DFT results

[LAK] iridarsenite (IrAs2), on the r2SCAN structure: calculated least direct gap = 1.34 eV
[DFT-r2SCAN] SnSr2Se5 (space group P2_12_12): cohesive energy = 3.81 eV per atom
[r²SCAN+rVV10] tetragonal AuCsBr3 perovskite: calculated band gap = 0.42 eV; vs experimental value: optical gap 1.6 eV (distorted perovskite, optical reflectivity)
[r²SCAN+D3] MnBr2 (space group P-3m1) (remark: D3 may have made this false): energy of formation = -1.25 eV/atom; vs experimental value: formation enthalpy -92 kcal/mol (298 K, from Mn(s) and liquid Br2, evaluated from literature data)
[r²SCANh] C15 YFe2 (space group Fd-3m): lattice constant a = 7.479 Å; vs experimental value: a = 7.363 Å (MgCu2 type (C15))
[PBE0] Mn3Ta2O8 (space group I41/a): volume = 12.0 Å³/atom; vs experimental value: volume 11.81 Å³/atom (100 K, diffraction)
[HSE06+D3] CdCl2-type NiI2 (space group R-3m): volume = 28.2 Å³/atom
[B3LYP] ceria (CeO2) (space group Fm-3m): electronic permittivity = 5.93; vs experimental value: electronic permittivity 5.31 (fluorite)
[PBE0] CuLaOSe (space group P4/nmm), on the r2SCAN structure: calculated band gap = 3.41 eV; vs experimental value: band gap 2.8 eV (direct)
[HSE06+D3] MoCeO4Cl (space group Pc) (remark: D3 may have made this false): spin moment of Ce = 0.95 μB, spin moment of Mo = 0.00 μB
[DFT-PBEsol] delafossite InAgO2 (space group R-3m): energy of formation = -1.07 eV/atom
[MS2] rocksalt TaC: bulk modulus = 348 GPa; vs experimental value: bulk modulus 330 GPa (298 K, isothermal)